As measured, MgWO4 (P2/c) has a volume of 11.00 Å³/atom (diffraction).
Task: estimate the LDA result for magnesium tungstate (P21/c).
Answer: average volume per atom 26.7 A^3/atom

Q: What does GGA-PBEsol give for In2Te (C2/m) (remark: without LO-TO splitting)?
A: The top zone-centre optical mode is 108 1/cm.

Task: estimate the SevenNet-l3i5 (machine-learned potential) result for Bi2SrBaS5 (Cm) (+3.6% shear strain between [100] and [010]).
Answer: strain energy 2.518 meV atom⁻¹ and shearing stress 0.746 GPa

Task: estimate the MACE-MPA-0 (machine-learned potential) result for InHfSc2C (P4/mmm) (+1% uniaxial strain along [110]).
Answer: lowest zone-centre optic mode frequency (negative when imaginary) 81.15 1/cm

As measured, unstrained GaSe (P63mc) has a volume of 24.41 Å³/atom (diffraction).
Task: estimate the rVV10 result for 4H-gallium selenide (+2% uniaxial strain along [11-20]).
Answer: average volume per atom 26.0 A^3/atom

Task: estimate the PET-MAD-S 1.6 (machine-learned potential) result for MgBa2Se3 (Immm).
Answer: lowest zone-centre optic mode frequency (negative when imaginary) -127.8 1/cm

Task: estimate the rVV10 result for SiSSe (Ima2) (+2% biaxial strain in the (010) plane) (remark: doubtful: it relaxed to a cell whose proportions differ from the given one's by over 8%).
Answer: average volume per atom 26.9 A^3/atom

Q: What does GGA-PBEsol give for platinum tetrafluoride (Fdd2)?
A: The lowest zone-centre optic mode frequency (negative when imaginary) is 53.24 1/cm, the ⟨ε_∞⟩ is 4.310 and the polarization-averaged long-wavelength refractive index is 2.076.

Q: What does PET-OMat-S (machine-learned potential) give for In2Sc3Y2N7 (R3m) (-1.5% biaxial strain in the (0001) plane)?
A: The lowest zone-centre optic mode frequency (negative when imaginary) is 61.12 1/cm.

Q: What does PBEsol+DMFT give for ordered MnGeS0.5Te1.5 (R3m) (remark: not the ground state)?
A: The calculated band gap is 0.38 eV.

As measured, TiO2 (I41/amd) has a thermal conductivity of 13.9 W/(m K) (film, 345 nm, in the basal plane, 295 K, beam-offset time-domain thermoreflectance). As measured, TiO2 (anatase, I41/amd) has a thermal conductivity of 5.7 W/(m K) (300 nm polycrystalline sputtered film, through-thickness, electrical conductivity below 3 S/m, pulsed light heating thermoreflectance).
Task: estimate the r²SCAN result for anatase titanium dioxide (-0.8% uniaxial strain along [001]) (remark: doubtful: two programs disagree under PBEsol).
Answer: κ_l,avg (300 K) 10.34 W/mK, lattice thermal conductivity perpendicular to the c axis at 300 K 11.89 W/mK and mean κ_lat of the monoisotopic crystal at T = 300 K 10.38 W/mK

Q: What does MS1 give for Al2InZr (I-4m2)?
A: The formation energy from the elements is -0.42 eV/atom.

Q: What does LDA give for BaCdO2 (P3121)?
A: The formation energy from the elements is -2.02 eV/atom.

Task: estimate the Stillinger-Weber (force field) result for Cd2Zn3SSe4 (R3m) (-4.5% biaxial strain in the (11-20) plane).
Answer: strain energy 39.88 meV atom⁻¹ and mean biaxial stress (tension positive) -6.224 GPa

Q: What does GGA-PBEsol give for Cs2La2ZnCdS6 (Amm2)?
A: The total (electronic + ionic) dielectric constant is 11.6.

Q: What does GGA-PBEsol give for Hf5Mo (Cmmm)?
A: The bulk modulus B_0 is 122 GPa.